{"formula": "Pb2SSe", "sg": "No. 166", "case": "+1% biaxial strain in the (0001) plane", "xc": "PBE", "cell volume per atom [Å3/atom]": 29.3}
{"formula": "Ag", "sg": "Fm-3m", "xc": "WC", "electronic DOS in a window of about ±0.2 eV centered on the Fermi energy [states/eV per atom]": 0.276, "average band velocity magnitude at E_F [10⁵ m/s]": 13.86}
{"formula": "InNaO", "sg": "P4/mmm", "case": "+2.25% biaxial strain in the (110) plane, other dimensions held", "xc": "PBEsol", "electronic DOS in a window of about ±0.2 eV centered on the Fermi energy [states/eV per atom]": 0.222, "strain energy [meV atom⁻¹]": 8.229, "average in-plane stress (tensile positive) [GPa]": 3.472}
{"formula": "CoWP", "sg": "No. 62", "case": "at 12 GPa", "xc": "r2SCAN", "cell volume per atom [Å3/atom]": 11.5}
{"formula": "WZrS4", "case": "isolated sheet", "xc": "GFN1-xTB (tight binding)", "calculated E_gap [eV]": 0.34}
{"formula": "In4AlGaAs2Sb4", "sg": "No. 8", "xc": "PBEsol", "cell volume per atom [Å3/atom]": 30.4}
{"formula": "PbSnS2", "sg": "No. 26", "xc": "rev-vdW-DF2", "crystal density [g/cc]": 6.372, "mean distance to the closest neighbouring atom [Å]": 2.675, "a-axis lattice constant [Å]": 4.105, "b lattice parameter [Å]": 4.288, "c-axis lattice parameter [Å]": 11.55, "minimum distance from Pb to any other atom [Å]": 2.827, "measured": "PbSnS2 (teallite, Pnma): density 6.5 g/cm³ (298 K, X-ray cell volume)"}
{"formula": "MnZnO2", "sg": "No. 156", "case": "+0.8% uniaxial strain along [1-100]", "xc": "PBEsol", "remark": "not the ground state", "mean lateral strain ε_lat [%]": -0.317}
{"formula": "Na2Zn2CSe", "sg": "No. 99", "case": "+1.5% uniaxial strain along [110]", "xc": "PBEsol", "mean lateral strain ε_lat [%]": -0.321}
{"formula": "RuIrNi2Al4", "sg": "R-3m", "xc": "PBE", "a-axis lattice constant [Å]": 4.185, "c-axis lattice parameter [Å]": 20.53, "crystal density [g/cc]": 8.297, "mean distance to the closest neighbouring atom [Å]": 2.553}
{"formula": "SnS2", "sg": "No. 227", "case": "+1% uniaxial strain along [110]", "xc": "PET-MAD-S 1.6 (machine-learned potential)", "cell volume per atom [Å3/atom]": 23.7}
{"formula": "PbZrN2", "sg": "No. 156", "case": "at 1.5 GPa", "xc": "HSEsol", "calculated direct band gap [eV]": 1.481}
{"formula": "AgInO2", "sg": "No. 123", "xc": "SevenNet-l3i5 (machine-learned potential)", "cell volume per atom [Å3/atom]": 25.6, "measured": "AgInO2 (R-3m): volume 14.63 Å³/atom (diffraction)"}
{"formula": "Ag2Cu3Al3", "sg": "No. 12", "xc": "r2SCAN", "electronic DOS in a window of about ±0.2 eV centered on the Fermi energy [states/eV per atom]": 0.216}
{"formula": "Ga3Al2As3Sb2", "sg": "I-4m2", "case": "at 6 GPa", "xc": "PBEsol", "cell volume per atom [Å3/atom]": 23.6}
{"formula": "CuAlW2O8", "sg": "No. 3", "xc": "PBE+U", "calculated direct band gap [eV]": 1.127}